First-principles data

* NbPt2Se3Te3 (space group P3m1): rev-vdW-DF2 ΔE_f -0.4 eV per atom
* rock-salt SrO (space group Fm-3m), +1% uniaxial strain along [110]: r²SCAN E_strain 0.701 meV/atom, uniaxial tensile stress (negative in compression) 1.431 GPa
* tetragonal Nb3Ru4Cu (space group I4/mmm), (001)-plane biaxial strain: -1.2%: r²SCAN lowest zone-center optical phonon frequency (negative if imaginary) 101.8 cm⁻¹
* hexagonal ZrAgAl (space group P-6m2), +1.5% [0001] uniaxial strain: GGA-PBEsol lowest zone-center optical phonon frequency (negative if imaginary) 106.5 cm⁻¹
* monoclinic strontium metaniobate (SrNb2O6) (space group C2/m): HSE calculated electronic band gap 5.3 eV [measured: SrNb2O6 (P21/c): band gap = 4.18 eV (powder, UV-vis diffuse reflectance absorption edge)]
* cubic HfTiFe4 (space group F-43m): AM05 (remark: doubtful) average DOS within approximately ±0.2 eV of the Fermi level 1.013 states/eV per atom, spin polarization near the Fermi level -10.62 %, maximum site-projected spin moment 1.674 μ_B
* Cs2Al2P2S (space group C2/m): B1WC calculated min. direct gap 2.923 eV
* orthorhombic BaAgZn2Ga (space group Imm2), at 4 gigapascals: GGA-PBEsol average DOS within approximately ±0.2 eV of the Fermi level 0.481 states/eV per atom
* orthorhombic Hg5SeTe4 (space group Imm2): GGA-PBEsol lowest zone-center optical phonon frequency (negative if imaginary) 19.01 cm⁻¹
* rhombohedral Ge2MoSiO6 (space group R3): rVV10 volume 14 Å³ per atom
* orthorhombic Pb7CdTe8 (space group Pmmm): GGA-PBEsol (remark: doubtful) hole effective mass (harmonic mean over directions) 0.090 m_e
* TaWCN (space group P-6m2): SevenNet-0 (machine-learned potential) single-crystal elastic constant C44 61.50 GPa, polycrystalline Poisson's ratio ν (Hill average) 0.365, polycrystalline longitudinal sound velocity 5.586 km/s, speed of sound (shear waves, polycrystal) 2.572 km/s, Debye temperature from elastic constants 387.9 K
* rhombohedral Sc2InS (space group R3m): r²SCAN ΔE_f -1.3 eV per atom
* tetragonal Zn2SeTe (space group I-42d): LDA+U electron effective mass 0.09 m_e
* trigonal MgYAlSi2 (space group P3m1): PET-OMat-S (machine-learned potential) ΔE_f -0.4 eV per atom
* Zr3CN2 (space group P-3m1): DFT-LDA ΔE_f -1.8 eV per atom
* triclinic Pd3Nb2O8 (space group P-1): SevenNet-l3i5 (machine-learned potential) (remark: without LO-TO splitting) highest Γ-point phonon frequency 719 cm⁻¹
* cubic CoGaGe (space group F-43m): r²SCAN lattice parameter a 5.586 angstrom, ρ_calc 7.671 g/cm^3, mean distance to the closest neighbouring atom 2.419 angstrom
* rhombohedral zirconium diselenide (ZrSe2) (space group R-3m), (0001)-plane biaxial strain: -0.75%: HSE06+D3 calculated min. direct gap 1.825 eV, E_strain 1.012 meV/atom, average in-plane normal stress (+ tensile, − compressive) -1.019 GPa [measured: unstrained ZrSe2 (P-3m1): smallest direct gap = 1.61 eV]
* tetragonal Zn2SSe (space group P-4m2): GGA-PBEsol volume 21 Å³ per atom
* rhombohedral CaBiSbTiO6 (space group R3): MS1 electron effective mass 1.62 m_e
* tetragonal WIr (space group P4/nmm): HSE volume 15 Å³ per atom [measured: WIr (Pmma): volume = 14.78 Å³/atom (diffraction)]
* hexagonal ZrCo3Si2 (space group P6/mmm): r²SCAN average DOS within approximately ±0.2 eV of the Fermi level 0.507 states/eV per atom, VRH shear modulus G 143.7 GPa, Young's modulus (Voigt–Reuss–Hill average) 353.9 GPa, single-crystal elastic constant C11 402.0 GPa, single-crystal elastic constant C12 91.58 GPa, single-crystal elastic constant C13 134.0 GPa
* rhombohedral TlHF2 (space group R-3m): GGA-PBEsol volume 19 Å³ per atom
* BaBiAs (space group P21/m): SevenNet-0 (machine-learned potential) (remark: doubtful; without LO-TO splitting) highest Γ-point phonon frequency 160 cm⁻¹
* rhombohedral HgTlAs3O6 (space group R3): r²SCAN+rVV10 ΔE_f -1.0 eV per atom
* tetragonal Fe2Co (space group I4/mmm): PBEsol+SOC average DOS within approximately ±0.2 eV of the Fermi level 0.564 states/eV per atom, maximum site-projected spin moment 2.619 μ_B, magnitude of the largest atomic orbital magnetic moment 0.070 μ_B
* tetragonal Y3Rh2Ag (space group P4/mmm), in the unit cell of Sc3Rh2Ag: r²SCAN+rVV10 average DOS within approximately ±0.2 eV of the Fermi level 0.517 states/eV per atom
* β1-trinickel silicide, +1% [110] uniaxial strain: HSE average DOS within approximately ±0.2 eV of the Fermi level 0.335 states/eV per atom, avg. Fermi velocity v_F 1.957 10⁵ m/s, E_strain 0.904 meV/atom, uniaxial tensile stress (negative in compression) 2.805 GPa
* tetragonal CaSnTe2 (space group P4/mmm): HISS calculated electronic band gap 0.6 eV
* pyrochlore Sc2Si2O7 (space group Fd-3m), at 8 GPa: r²SCAN (remark: without LO-TO splitting) highest Γ-point phonon frequency 913 cm⁻¹
* tetragonal zinc silicon nitride (ZnSiN2) (space group I-42d): SCAN (remark: doubtful: it includes the strain energy of another functional's geometry) ΔE_f -1.0 eV per atom